Calculated properties

When 1T-MnO2 (space group #164) is calculated with HSE06, the theoretical band gap is 3.38 eV. When MnO2 (P42/mnm) is measured, the band gap is 0.26 eV (powder).
When orthorhombic BaZrO3 (space group #74) is calculated with HSE06, the theoretical band gap is 4.70 eV. In experiments on BaZrO3 (Pm-3m), the band gap is 4.93 eV (powder, diffuse reflectance).
We ran r2SCAN on D03-ordered Fe3Be and found that its theoretical band gap is 0.00 eV.
When rhombohedral Cr3SnO6 (space group #148) is calculated with r2SCAN+U, the theoretical band gap is 2.49 eV.
We ran GW (G₀W₀@r2SCAN) on tetragonal CsAuCl3 perovskite (start: r²SCAN) and found that its theoretical band gap is 1.12 eV.
We ran HSE06 on tetragonal LiCaAlF6 (space group #102) and found that its theoretical band gap is 9.58 eV. In the lab, LiCaAlF6 (P-31c) shows an optical gap of 10.7 eV (optical absorption edge).
We ran PBE0 on monoclinic LuYTa2O8 (space group #5) and found that its theoretical band gap is 6.53 eV.
When orthorhombic MnO3Cl (space group #36) is calculated with HSE06, the theoretical band gap is 2.97 eV.
We ran HSEsol on TlAuSe2 (space group P4/mbm) and found that its theoretical band gap is 0.00 eV.
When SrCu2GeS4 (space group I-42m) is calculated with HSE06, the theoretical band gap is 1.99 eV. In the lab, SrCu2GeS4 (trigonal) shows a band gap of 2.8 eV.
We ran HSE06 on orthorhombic PbIBr (space group #62) and found that its theoretical band gap is 3.50 eV.
We ran r2SCAN on hexagonal AcI3 (space group #176) and found that its theoretical band gap is 3.32 eV.
We ran HSE06 on In2Al3F15 (space group P-6m2) and found that its theoretical band gap is 7.39 eV.
When tetragonal Ir5In12 (space group #123) is calculated with r2SCAN, the theoretical band gap is 0.00 eV.
When monoclinic MgAlSiN3 (space group #4) is calculated with HSE06, the theoretical band gap is 5.53 eV.
We ran r2SCAN+rVV10 on trigonal AlAsO3 (space group #162) and found that its theoretical band gap is 4.39 eV.
When cubic Si3P2S6 (space group #217) is calculated with r2SCANh, the theoretical band gap is 3.83 eV.
We ran HSE06 on tetragonal Sr2NiO2Cl2 (space group #139) and found that its theoretical band gap is 3.53 eV.
We ran HSE06 on tetragonal Sr5Pb3 (space group #140) and found that its theoretical band gap is 0.00 eV.
We ran r2SCAN on rhombohedral MnZrF6 (space group #148) and found that its theoretical band gap is 3.80 eV.
When hexagonal KCuHf(CN2)3 (space group #173) is calculated with r2SCANh, the theoretical band gap is 2.88 eV.
We ran HSE06 on tetragonal BeCrO4 (space group #82) and found that its theoretical band gap is 4.00 eV.
We ran HSE06 on triclinic Zn7In11Sn7P25 (space group #1) and found that its theoretical band gap is 1.48 eV.
We ran HSE06 on tetragonal Ag2BaGeS4 (space group #121) and found that its theoretical band gap is 1.69 eV. Experiment gives it a band gap of 2.12 eV (tetragonal).